DFT results

1. Ti<sub>2</sub>CN [P3m1, trigonal]: r2SCAN average volume per atom 9.8 Å³ per atom
2. rhombohedral BaTiO3 [R3m]: rigid-ion Morse (force field) (remark: doubtful) average volume per atom 12.8 Å³ per atom [experimental value: volume 12.85 Å³/atom (diffraction)]